- CaNi$_{2}$O$_{4}$ in #13: HSE06 calculated energy gap 2.24 eV
- AgCd$_{2}$GaS$_{4}$ in #31: GW (G₀W₀@r²SCAN) calculated energy gap 2.41 eV [observed: band gap = 2.28 eV (single crystal, 297 K, optical absorption edge)]
- CaSn(SO$_{4}$)$_{3}$ in #161: HSE06 calculated energy gap 4.69 eV
- Ba2CdAmO6 in Fm-3m: HSE06 calculated energy gap 2.37 eV
- C20H12B2Br2 in P21/c: r²SCAN+rVV10 calculated energy gap 2.07 eV
- SrCo2Si2 in Cmcm: r²SCAN calculated energy gap 0.00 eV
- SrGeIrO6 in P-31c: HSE06 calculated energy gap 1.74 eV
- Li$_{4}$CrNbO$_{6}$ in #5: HSE06 calculated energy gap 4.27 eV
- Bi3HfNbO9 in P21: HSE06 calculated energy gap 4.13 eV
- PdGe3Te4 in Imm2: r²SCAN+rVV10 calculated energy gap 0.00 eV
- C$_{17}$H$_{21}$N in #2: r²SCAN+rVV10 calculated energy gap 3.83 eV
- C$_{15}$H$_{10}$N$_{2}$O in #2: HSE06 calculated energy gap 3.87 eV
- Sr$_{2}$CuAs$_{2}$ in #12: r²SCAN+rVV10 calculated energy gap 0.00 eV
- Y$_{3}$Ag$_{3}$SnSe$_{8}$ in #166: r²SCAN+rVV10 calculated energy gap 0.00 eV
- La2Ga3Sn3 in Pmmm: r²SCAN calculated energy gap 0.00 eV
- Li$_{2}$AgNpCl$_{8}$ in #2: HSE06 calculated energy gap 1.52 eV
- Bi$_{4}$NbO$_{8}$Br in #60: HSE06 calculated energy gap 2.79 eV
- K$_{2}$Pt(H$_{2}$O$_{2}$)(CN)$_{4}$ in #15: HSE06 calculated energy gap 2.44 eV
- wadsleyite-type cobalt orthosilicate: HSE06 calculated energy gap 3.84 eV
- K$_{2}$TlCd$_{2}$F$_{7}$ in #139: HSE06 calculated energy gap 5.77 eV
- ScPt$_{5}$As in #123: HSE06 calculated energy gap 0.00 eV
- Rb$_{2}$DyAcSe$_{4}$ in #10: r²SCAN+rVV10 (remark: 4f levels left out) calculated energy gap 2.45 eV
- η-Mo$_{3}$Co$_{3}$C: r²SCAN calculated energy gap 0.00 eV
- Tl2CdSnBr6 in R3: HSE06 calculated energy gap 2.42 eV
- Cs$_{4}$AgAuI$_{2}$ in #10: r²SCAN+rVV10 calculated energy gap 2.00 eV
- Ra2MnWO6 in Fm-3m, No. 225: HSE06 calculated energy gap 3.61 eV
- K2CaPaSe4 in P2/m: r²SCAN+rVV10 calculated energy gap 0.82 eV
- Sc3Mn3Al7Si5 in P63/mmc: r²SCAN calculated energy gap 0.00 eV
- SrOs$_{2}$O$_{8}$ in #12: HSE06 calculated energy gap 1.17 eV
- BaSrRhO$_{4}$ in #107: r²SCAN calculated energy gap 0.00 eV
- Ba$_{2}$SrSn$_{2}$O$_{7}$ in #139: HSE06 calculated energy gap 3.81 eV
- Na$_{3}$Pu$_{3}$TaS$_{8}$ in #166: r²SCAN calculated energy gap 0.00 eV